| Crystal | Symmetry | Case | measured | Functional | Remark | Result |
|---|---|---|---|---|---|---|
| Ni<sub>3</sub>Pd | Fm-3m | at 8 GPa | - | MEAM (force field) | without LO-TO splitting | highest-frequency Γ mode without LO–TO splitting 294 cm⁻¹ |
| R-phase BiFeO<sub>3</sub> | - | (0001) in-plane biaxial strain of +3%, no out-of-plane cell relaxation | unstrained BiFeO3 (R3c): ordered moment = 3.8 μB (for Fe, approximate) | DFT-PBEsol | - | maximum local spin moment 3.674 μB; half-trace of the in-plane stress tensor (compression negative) 9.148 GPa |
| Hf<sub>2</sub>TiSiO<sub>8</sub> | I-4m2 | +2.4% [110]/[001] shear strain | - | DFT-PBE | - | direction-averaged hole mass m<sub>h</sub> (harmonic mean) 4.235 mₑ |
| LiMgPdSn-type RuFeCoSi | - | - | a = 5.77 Å (powder X-ray diffraction) | DFT-PBEsol | - | unit-cell edge length a 5.711 Å; density ρ 8.699 g/cm³; average nearest-neighbour interatomic distance 2.473 Å |
| InGa5P3As3 | P3m1 | at 4.5 GPa | - | DFT-PBE | - | atomic volume 21.9 Å3/atom |
| SnGe<sub>3</sub>Si<sub>2</sub>N<sub>8</sub> | Pm | +4.5% [001]/[010] shear strain | - | HSE06@PBE | - | computed min. direct gap 3.468 eV |
| Ta2PSbS2 | Cm | - | - | AM05 | - | Debye temperature from elastic constants 273.3 K |
| ScGaN2 | P3m1 | +3.6% shear strain between [11-20] and [0001] | - | DFT-PBEsol | - | direction-averaged hole mass m<sub>h</sub> (harmonic mean) 0.939 mₑ; strain energy E<sub>s</sub> 2.841 meV atom⁻¹; stress in shear 1.974 GPa |
| ZrTi3O8 | P2 | at 5 GPa | - | MACE-MPA-0 (machine-learned potential) | without LO-TO splitting | highest-frequency Γ mode without LO–TO splitting 798 cm⁻¹ |
| K3AgCr2O8 | P-3m1 | on the lattice of K3NaCr2O8 | - | DFT-HSE06 | - | computed E<sub>g</sub> 3.47 eV |
| Fe2PtNi | P2/m | -1.5% uniaxial strain along [010] | - | WC | - | density of states N(E) averaged over approximately E<sub>F</sub> ± 0.2 eV 0.859 states/eV per atom; spin polarization near E<sub>F</sub> -58.20 %; maximum local spin moment 2.859 μB |
| ZrSi<sub>5</sub>N<sub>8</sub> | I-4 | keeping the GeSi<sub>5</sub>N<sub>8</sub> lattice | - | GFN1-xTB (tight binding) | doubtful | direction-averaged hole mass m<sub>h</sub> (harmonic mean) 3.260 mₑ |